CsSc3Os2Sn [I4/mmm], (001) surface
functional: r²SCAN
E_surf: 0.06 J m-2

NbMo6Se8 [P1, no. 1]
functional: PBEsol
rigidity modulus: 37 GPa
elastic modulus (E): 94 GPa

Ag5Hg2In5(SO4)12 [P2, no. 3]
functional: HSE06
cell volume per atom: 14.5 Å3/atom

TbFeSi [P4/nmm, no. 129]
functional: r²SCAN
remark: 4f moments left out
net spin moment: 0.00 μB per atom
measured: saturation moment per atom 1.37 μB (PbFCl type)

Ca3IrN [Pnma, no. 62]
functional: HSE06
computed bandgap: 0.26 eV

Na2PtCuAl4Ge2 [I4/mmm, no. 139], pH: 7
functional: a Pourbaix diagram (r²SCAN, with tabulated energies of ions and oxides)
aqueous decomposition free energy ΔG_pbx at 1.23 V and pH 7: 5.00 eV per atom
fraction of non-O, non-H atoms dissolved or released as gas at pH 7 and 1.23 V: 20 %
Pilling–Bedworth ratio for the O-containing solids formed at pH 7 and 1.23 V: 1.4

Ba3(BO3)P (10-12) [P6_3/mmc, no. 194]
functional: r²SCAN
E_surf: 0.67 J m-2

KBa2NbO4(O2) [Pnma, no. 62]
functional: r²SCAN
ρ_calc: 4.38 g/cm³
decomposition energy ΔEd (compound minus competing phases): 52 meV atom⁻¹
atomisation energy per atom: 5.43 eV per atom

Tl2Sc6Sb3Te6 [P-31m, no. 162]
functional: r²SCAN
cell volume per atom: 30.8 Å3/atom

Wadsley–Roth Nb9VO25, Li interstitial (Li_i)
functional: r²SCAN
relaxation volume of one Li interstitial: 5.0 Å^3
difference in total cell magnetic moment (with minus without one interstitial Li atom): 0.00 μ_B

Y4Ge3 [I-43d, no. 220], compare: mixture
functional: BEEF-vdW against the same mixture relaxed again
E(compound) − E(competing-phase mixture) in BEEF-vdW: -16 meV atom⁻¹

V3Te2 [I4/mmm, no. 139]
functional: r²SCAN+rVV10
net spin moment: 0.17 μB per atom

HgCd3S4 [P-43m]
functional: r²SCAN+rVV10
ρ_calc: 5.49 g/cm³
decomposition energy ΔEd (compound minus competing phases): 15 meV atom⁻¹
atomisation energy per atom: 2.76 eV per atom

W3S14 (0001) [P3, no. 143], against: water
functional: r²SCAN+rVV10
semilocal IP: 5.80 eV
E_vac − E_CBM (semilocal DFT): 3.74 eV

ScHf2N2 [Immm, no. 71], Cu as a dilute alloying solute
functional: r²SCAN
ΔH_sol(Cu): 2.13 eV
E_sol(Cu) at the solubility limit: 2.66 eV
volume change per Cu solute atom: 11.7 Å^3
ΔH_sol(saturation) − ΔH_sol(elemental reference): 0.54 eV

Ti5V4C6 [P2_1/m, no. 11]
functional: r²SCAN
bulk modulus B: 191 GPa